Calculated properties

Compound; Symmetry; System; observed; Method; Remark; Result
NaBa4CuC2O10; I-42m; neutral Ba self-interstitial (Ba(i)), 36-atom cell; -; HSE06; -; "calculated largest gap near E_F 2.185 eV; calculated electronic gap between occupied and empty levels 2.185 eV"
V8W; I4/mmm; (101) surface plane, 11.3 Å film; -; r²SCAN+D3(BJ); -; calculated E_gap 0.0 eV
magnesium zirconate (MgZrO3); R-3; -; -; MACE-MPA-0 (machine-learned potential); -; cell volume per atom 12 Å3/atom
PbVAsO6; P312; neutral vanadium self-interstitial, 27-atom cell; -; PBEsol; -; "total spin magnetic moment of the cell 5 μ_B; largest local spin magnetic moment μ_spin 1.537 μ_B"
B2NP; P-4m2; (100) surface plane, 13.0 Å film; -; r2SCAN; -; "average nearest-neighbor distance 1.697 Å; extent of the slab's atomic coordinates along the surface normal 12.24 Å; minimum interatomic distance 1.501 Å"
Ga6AlPAs6; R3m; -; -; mTASK; -; "calculated largest gap near E_F 1.838 eV; calculated electronic gap between occupied and empty levels 1.838 eV"
Au5Ag; P-6m2; Pt substitutional on Ag (PtAg), 1 in 4; -; rSCAN; doubtful: it includes the strain energy of another functional's geometry; substitutional energy 0.2 eV
HfP2S6; Fdd2; Ge substituting for P, 1 in 8; -; PBEsol; -; substitutional energy 1.3 eV
MgY2HfO6; P2_1/c; N substitutional on O (NO) (site 3 of 3), 1 in 24; -; PBEsol; -; "total spin magnetic moment of the cell 1 μ_B; largest local spin magnetic moment μ_spin 0.643 μ_B"
copper niobate (CuNb2O6); P-1; Au substitutional on Cu (AuCu), 1 in 4; -; BLYP; "not the ground state; doubtful: it includes the strain energy of another functional's geometry"; substitutional energy 1.4 eV
Mg2Zn3Se4Te; R3m; -; -; PBEsol; -; θ_D from elastic constants 228.1 K
TaNbPd6; P-6m2; -; -; LAK; -; formation enthalpy -0.3 eV per atom
BeAg2SnTe3S; P1; -; -; r²SCANh; -; calculated E_gap 1.3 eV
La2Pt3NiSi4; C222; As substitutional on Si (AsSi) (site 2 of 3), 1 in 12; -; BEEF-vdW; doubtful: it includes the strain energy of another functional's geometry; substitutional energy 0.6 eV
Ta2NbW3; Cmmm; -; -; r2SCAN; -; calculated E_gap 0.0 eV
BaCu2P2; I4/mmm; -; -; MACE-MPA-0 (machine-learned potential); -; formation enthalpy -0.5 eV per atom
ScPdAuAg; I-4m2; -; -; PBEsol; -; cell volume per atom 17 Å3/atom
TaWS4; P-6m2; Nb substitutional on W (NbW), 1 in 4; -; r²SCAN+D3(BJ); -; "unit-cell edge length a 3.272 Å; length of lattice vector c 12.24 Å; average of the 6 shortest interatomic distances from the doping site 2.458 Å; lattice volume change on a per-atom basis 1.222 %"
CoPt4Ni3Si4; Pm; neutral vacancy on the Si sublattice (VSi) (next to 2 Co, 4 Ni and 3 Pt), 24-atom cell, from the pure elements; -; PET-MAD-S 1.6 (machine-learned potential); -; E_f 2.4 eV
TiNbMnRu; F-43m; (110) surface plane, 4.3 Å film; -; r2SCAN; doubtful; specific surface energy 2.3 J m-2
HfTiSb; P4/nmm; Bi substitutional on Sb (BiSb), 1 in 8; -; TM; -; electronic density of states near the Fermi level (within about 0.4 eV) 0.647 states/eV per atom
RhNiCuZn; F-43m; (110) surface, 6.1 Å film; -; LDA; -; "electronic density of states near the Fermi level (within about 0.2 eV) 1.325 states/eV per atom; spin polarization near E_F -31.69 %; largest local spin magnetic moment μ_spin 0.298 μ_B"
Sr2GaTe4; P2_1/m; -; -; WC; -; electronic density of states near the Fermi level (within about 0.4 eV) 0.097 states/eV per atom
Li6UO6; R-3m; (10-11) surface, 10.3 Å film; -; rVV10+SOC; -; EA 2.6 eV
AgCu2Al; Pmmn; (100) surface, 8.6 Å film; -; r²SCAN+rVV10; -; vacuum work function 4.9 eV
Au3Zn8; C2/m; -; -; r²SCAN+SOC; doubtful: it includes the strain energy of another functional's geometry; formation enthalpy -0.2 eV per atom
YIr3Al2; P6/mmm; -; -; HSE06; -; "electronic density of states near the Fermi level (within about 0.4 eV) 0.452 states/eV per atom; modulus of rigidity (Hill average) 106.3 GPa; VRH-averaged elastic modulus E 269.1 GPa; second-order elastic constant C11 337.5 GPa; second-order elastic constant C12 96.06 GPa; second-order elastic constant C13 127.8 GPa"
NiIn2GeO6; R3; -; -; r2SCAN; -; "unit-cell edge length a 5.246 Å; length of lattice vector c 13.76 Å"
TiMo4S8Se2; -; nanosheet; -; LDA; doubtful; EA 5.9 eV
calcium orthostannate (Ca2SnO4); Pbam; Cd substitutional on Sn (CdSn), 1 in 4; -; r²SCAN+D3(BJ)-ATM; -; "total spin magnetic moment of the cell 2 μ_B; largest local spin magnetic moment μ_spin 0.292 μ_B"
Zr2TiVC4; R3m; W substitutional on vanadium (W(V)), 1 in 4; -; HSE06; doubtful: it includes the strain energy of another functional's geometry; substitutional energy 0.6 eV
CsO4Br; I4_1/amd; -; volume 20.42 Å³/atom (diffraction); PBEsol; -; cell volume per atom 20 Å3/atom